Calculated properties

We ran the study of doping limits (r2SCAN, against HSE06's band edges) on hexagonal BaLiSb (P6₃/mmc) and found that its n-type doping limit (E_CBM − E_F) is -0.47 eV. In experiments on InBa3Se4Cl (I4/mcm), the volume is 30.39 Å³/atom (153 K, diffraction). When tetragonal InBa₃Se₄Cl (I4/mcm) is calculated with r2SCAN+rVV10, the V/N is 30.6 Å^3/atom.